Simulation summary

formula & symmetry & case & expt. & theory & remark & result \\
\hline
PbGe₂Cl₆ & C2/m & - & - & PBE0 & - & calculated minimum direct energy gap 4.362 eV \\
CsRbCaH₄ & Cmcm & - & - & rVV10 & - & calculated minimum direct energy gap 2.984 eV \\
CsInBiH & P3m1 & +1% biaxial strain in the (0001) plane & - & HSE06 & doubtful & calculated minimum direct energy gap 0.430 eV \\
Ga₄AlInN₆ & R3 & +1% isotropic strain within the (11-20) plane & - & HSE06 & - & calculated minimum direct energy gap 2.893 eV; energy relative to the unstrained structure 2.637 meV atom⁻¹; mean biaxial stress (tension positive) 3.630 GPa \\
thallium(I) fluoride & Pbcm & - & - & LDA & - & calculated minimum direct energy gap 2.821 eV \\
Ga₂B₂P₃Sb & R3m & +3% isotropic strain within the (0001) plane & - & HSE06 & - & calculated minimum direct energy gap 0.991 eV; directional harmonic mean hole mass ⟨1/m_h*⟩⁻¹ 0.231 mₑ; energy relative to the unstrained structure 22.35 meV atom⁻¹; mean biaxial stress (tension positive) 6.443 GPa \\
Cu₂GeSeS₂ & Cc & - & - & AM05 & doubtful: the gap is so narrow that the bands may be crossed or inverted & calculated minimum direct energy gap 0.050 eV \\
AgAlO2 & P63/mmc & +6.75% shear strain between [0001] and [11-20] & - & LDA & - & calculated minimum direct energy gap 2.564 eV \\
KLiSn4Br10 & I422 & - & - & HSE06@PBE & - & calculated minimum direct energy gap 3.234 eV \\
ordered Al₀.₅Ga₀.₅Te & Cm & - & - & LDA & - & calculated minimum direct energy gap 0.913 eV \\
InAlO3 & R3c & -3% biaxial strain in the (10-10) plane, other dimensions held & - & GW (G0W0 from HSE06) & - & calculated minimum direct energy gap 5.074 eV \\
Ca₂SnMg₂Se₅ & I4mm & - & - & r2SCAN+rVV10 & - & calculated minimum direct energy gap 0.503 eV \\
tin diselenide & R-3m & - & SnSe2 (CdI2 type (C6), P-3m1): smallest direct gap = 1.62 eV (direct transition, optical absorption) & HSE06+D3 & - & calculated minimum direct energy gap 1.459 eV \\
S & P3221 & +1.5% biaxial strain in the (11-20) plane & - & rev-vdW-DF2 & doubtful: it relaxed to a cell whose proportions differ from the given one's by over 8% & calculated minimum direct energy gap 1.776 eV \\
C₅FeSe₅ & C2/c & +1% isotropic strain within the (100) plane & - & DD-RSH-CAM & - & calculated minimum direct energy gap 2.887 eV \\
Cd₂Zn₃Te₂O₃ & P1 & lattice fixed to that of Mg₂Zn₃Te₂O₃ & - & HSE06 & - & calculated minimum direct energy gap 1.019 eV \\
ordered Mg₀.₈Zn₀.₂S & R3m & -0.75% uniaxial deformation along [11-20] & - & PBEsol & - & calculated minimum direct energy gap 2.608 eV \\
sulphur dioxide & Ima2 & - & - & r2SCAN & - & calculated minimum direct energy gap 3.515 eV \\
C₁₃H₁₂N₂O₂ & P-1 & 2 GPa & - & HSE06+D3(BJ) & - & calculated minimum direct energy gap 3.555 eV \\
C₄H₈N₂O₂Se & P-1 & 4.5 GPa & - & HSE06+D3 & - & calculated minimum direct energy gap 3.215 eV; directional harmonic mean hole mass ⟨1/m_h*⟩⁻¹ 2.441 mₑ \\
C₅H₃BrN₂O₂ & P1 & 4 GPa & - & DSH & - & calculated minimum direct energy gap 4.398 eV \\
Hf₂SnS₂Se₄ & P3m1 & 1 GPa & - & GLLB-SC & - & calculated minimum direct energy gap 1.902 eV \\
ordered Al₀.₅Ga₀.₅Se & Cm & lattice fixed to that of AlGaTe₂ & - & r2SCAN+D3(BJ) & - & calculated minimum direct energy gap 0.810 eV \\
C₈H₂₀Cu₂I₂N₄S₄ & P-1 & 2 GPa & - & DD-RSH-CAM & - & calculated minimum direct energy gap 4.553 eV \\
Hf₂Pt₂S₆TeSe & P1 & - & - & rVV10 & doubtful: the gap is so narrow that the bands may be crossed or inverted & calculated minimum direct energy gap 0.521 eV \\
PbMgPF & P4/nmm & lattice fixed to that of BaMgPF & - & HSE06 & - & calculated minimum direct energy gap 1.593 eV \\
BaSc₂Te₄O₁₂ & P-1 & -1.2% uniaxial deformation along [100] & - & sX-LDA & - & calculated minimum direct energy gap 4.615 eV; median photon energy hν for optical transitions 8.513 eV \\
CaF2 & Fm-3m & - & smallest direct gap = 12.1 eV (far-UV reflectance) & LDA & - & calculated minimum direct energy gap 7.187 eV \\
calcium tungstate & I4₁/a & +1% isotropic strain within the (100) plane & - & GLLB-SC & - & calculated minimum direct energy gap 6.381 eV \\
InAl₅NAs₅ & P3m1 & - & - & M05-2X & - & calculated minimum direct energy gap 2.054 eV \\
SrTa4O11 & P6322 & at 4 GPa & - & HSE06 & - & calculated minimum direct energy gap 5.270 eV \\
La₃AsS₃ & P2₁/m & +0.8% uniaxial deformation along [001] & - & PBEsol & - & calculated minimum direct energy gap 0.181 eV \\